Calculations on Hf2SnN (P6_3/mmc) (in the Ti2SnN lattice) with DFT (PBEsol) yield an electrical resistivity at 300 K of 10.5 micro-ohm cm.
Calculations on ordered Ga0.8In0.2Sb (Imm2) with r2SCAN-L yield a cell volume per atom of 30.2 Å3/atom.
With PET-OMat-S (machine-learned potential), we obtain for Ni4Au (C2/m) (remark: without LO-TO splitting) a highest Γ-point phonon frequency of 279 1/cm.
Calculations on Mg3HfZrTiN6 (C2) with r2SCAN+D3(BJ)-ATM yield a direction-averaged hole mass mh (harmonic mean) of 0.468 m0.
Calculations on ordered InP0.5Sb0.5 (R3m) (at p = 6 GPa) with r2SCAN meta-GGA yield a density of electronic states g(E) within roughly 0.2 eV on either side of the Fermi level of 0.019 states/eV per atom.
With MACE-MPA-0 (machine-learned potential), we obtain for HfZrGeN (P-6m2) an E_f of -1.17 eV/atom.
Calculations on Ti3ZnAl2 (P4/mmm) with MACE-MPA-0 (machine-learned potential) yield a bulk modulus K of 123 GPa.
With vdW-DF-cx, we obtain for Ba2SnPbO6 (C2/m) (remark: doubtful: the cell and its end members may not have kept one structure) an excess enthalpy over a mechanical mixture of Imma BaPbO3 and Imma BaSnO3 of 6.998 meV atom⁻¹.
Calculations on FeAl (Imma) (at 2 GPa) with DFT-LDA yield a density of electronic states g(E) within roughly 0.2 eV on either side of the Fermi level of 0.709 states/eV per atom, an average electron speed at the Fermi level of 3.219 10⁵ m/s, a spin polarisation of the electronic states near the Fermi level of -50.73 % and a largest on-site spin moment of 2.077 μ_B. In experiments on FeAl (Pm-3m) at ambient pressure, the ordered moment is 0 μB (for Fe).
Calculations on TaNiTi2 (P4/mmm) with mBEEF yield an E_f of -0.19 eV/atom.
With DFT (PBEsol), we obtain for GdY3O4F4 (Cm) a net magnetization of 0.58 μ_B/atom.
With r2SCAN meta-GGA, we obtain for thortveitite-type Y2Si2O7 (ε_biax = -0.75% in the (100) plane) a distance from oxygen to the furthest atom in its first coordination sphere of 1.636 Å and a perpendicular strain ε⊥ along the (100) normal of 0.622 %.
Calculations on BaSi2 (P6/mmm) ([11-20] axis strained uniaxially by +0.5%) with DFT (PBEsol) yield a density of electronic states g(E) within roughly 0.2 eV on either side of the Fermi level of 0.579 states/eV per atom, an average electron speed at the Fermi level of 5.493 10⁵ m/s, an elastic strain energy of 0.075 meV atom⁻¹ and a uniaxial tensile stress (negative in compression) of 0.146 GPa.
Calculations on AgGa2AsTe2 (I-4m2) with HSE06 hybrid DFT yield a cell parameter a of 4.197 Å, a unit-cell edge length c of 19.11 Å, a ρ of 5.698 g/cm^3, a ⟨dNN⟩ of 2.593 Å and an average distance from Ag to its 4 nearest neighbors of 2.777 Å.
Calculations on LaAsS2 (P1) (in the ScAsS2 lattice) with DFT (PBEsol) yield a ⟨dNN⟩ of 2.518 Å and a mean La-site bond distance (CN = 6) of 2.857 Å.
With DFT (PBEsol), we obtain for Ca2Co4B4ON (Cmmm) (+2.4% uniaxial strain along [100]) a cell volume per atom of 10.2 Å3/atom.